First-principles data

| Formula | Space group | Case | Functional | Remark | Result | experiment |
|---|---|---|---|---|---|---|
| orthorhombic calcium titanate | Pnma | Y incorporated on the Ca sublattice, substitution level 1/8 | HSE06 | - | calculated widest band gap in the vicinity of the Fermi level 4.016 eV; calculated energy gap between occupied and unoccupied states 0.000 eV | undoped CaTiO3 (Pnma): band gap = 3.51 eV (powder, 295 K, UV-vis) |
| HfZrMo4O16 | C2/m | - | PET-MAD-S 1.6+D3(BJ) (machine-learned potential) | - | average volume per atom 14.6 Å3/atom | - |
| SbS | P-3m1 | - | r2SCAN+D3(BJ) | - | calculated energy gap between occupied and unoccupied states 0.000 eV | - |
| Ti2CrIr | P4/mmm | Mn incorporated on the Cr sublattice, 12.5% Mn doping | mBEEF | - | D(E) averaged from about 0.4 eV below to about 0.4 eV above E_F 0.578 states/eV per atom; spin polarisation of the electronic states near the Fermi level -64.83 %; largest local spin magnetic moment μ_spin 1.640 Bohr magnetons | - |
| Fr5BrClI3 | Cm | - | HSE06 | - | average volume per atom 57.1 Å3/atom | - |
| Ti6Pt7Al16 | Fm-3m | Pd incorporated on the Pt sublattice (site 1 of 2), substitution level 1/7 | LDA | - | substitution energy E_sub 0.66 eV | - |
| VMo2 | Cmcm | (001) surface, slab thickness = 13.0 Å | r2SCAN+SOC | - | D(E) averaged from about 0.2 eV below to about 0.2 eV above E_F 0.755 states/eV per atom | - |
| MoPt4 | I4/mmm | (110) surface, slab thickness = 7.7 Å | PBEsol | - | calculated electronic band gap 0.00 eV | - |
| Mg3Au2Zn2 | Cmmm | (100) surface, slab thickness = 10.1 Å | optPBE-vdW | doubtful | D(E) averaged from about 0.2 eV below to about 0.2 eV above E_F 0.352 states/eV per atom | - |
| L12 Co3Pd | - | (111) surface, slab thickness = 6.2 Å | PBEsol+DMFT | - | maximum long-time d-shell magnetic moment in the paramagnetic phase 1.568 Bohr magnetons; largest instantaneous d-shell moment m_inst 1.870 Bohr magnetons; quasi-particle mass in units of the bare band mass 5.201 | - |
| Fe6Al2B | P-62m | - | r2SCAN+rVV10 | - | D(E) averaged from about 0.4 eV below to about 0.4 eV above E_F 0.493 states/eV per atom; spin polarisation of the electronic states near the Fermi level -51.90 %; largest local spin magnetic moment μ_spin 2.658 Bohr magnetons | - |
| Mo2GaB | P63/mmc | (11-20) surface, 7.7 Å film | vdW-DF3-opt2 | - | work function 4.42 eV | - |
| Ca4Ag4Te4ICl3 | Cm | - | rev-vdW-DF2 | - | harmonic average of the effective mass of holes over crystal directions 0.511 m₀ | - |
| ZrNb2MoN4 | P3m1 | (11-20) surface, slab thickness = 7.5 Å | optPBE-vdW | doubtful: it includes the strain energy of another functional's geometry | γ_surf 2.20 J m⁻² | - |
| InGa2N2As | P3m1 | neutral In-on-As antisite defect, supercell size: 24 atoms | LDA | - | D(E) averaged from about 0.4 eV below to about 0.4 eV above E_F 0.088 states/eV per atom | - |
| Rb2ScInCl6 | R-3 | neutral interstitial H, supercell size: 30 atoms | HSE06 | - | largest atomic shift in the host crystal 1.248 angstrom | - |
| Fe4PtNi | - | (110) film, about 8 Å thick (on the ordered crystal's own axes), with Cu for the outermost Fe | PBEsol | - | nearest-neighbor distance averaged over all atoms 2.460 angstrom; thickness t measured between outermost atomic centres 6.293 angstrom; separation between a replacement atom and the closest atom in the rest of the thin film 2.466 angstrom | - |
| Ti2Au | I4/mmm | - | r2SCAN-L | - | D(E) averaged from about 0.2 eV below to about 0.2 eV above E_F 0.513 states/eV per atom; average Fermi velocity 3.747 10⁵ m/s | - |
| Ti2Mo3 | C2/m | (100) surface, slab thickness = 6.3 Å | r2SCAN+rVV10 | - | calculated electronic band gap 0.00 eV | - |
| MoIr | P4/mmm | (110) surface, slab thickness = 3.9 Å | LDA | - | calculated electronic band gap 0.00 eV | bulk MoIr (Pmma): band gap = 0 eV (a metal, no gap) |
| HfSc2Ru2Ga | I4/mmm | - | r²SCAN | - | D(E) averaged from about 0.4 eV below to about 0.4 eV above E_F 0.350 states/eV per atom; Voigt–Reuss–Hill shear modulus 72.22 GPa; isotropic Young's modulus in the Voigt–Reuss–Hill (VRH) scheme 184.5 GPa; E_mix (ref. Sc3Ru2Ga and Hf3Ru2Ga, both P4/mmm) -30.05 meV/atom; Poisson's ratio ν_H in the Hill approximation 0.278; polycrystalline longitudinal sound velocity 5.191 km/s | - |
| NiPt5Al2 | I4/mmm | - | PBEsol+DMFT | - | calculated electronic band gap 0.00 eV | - |
| TaPd2 | Immm | Na incorporated on the Ta sublattice, substitution level 1/9 | PBEsol | - | substitution energy E_sub 2.45 eV | - |
| Nb4MoSSe9 | R3m | - | r2SCAN+D3(BJ) | - | D(E) averaged from about 0.4 eV below to about 0.4 eV above E_F 0.319 states/eV per atom; spin polarisation of the electronic states near the Fermi level -43.78 %; largest local spin magnetic moment μ_spin 0.621 Bohr magnetons | - |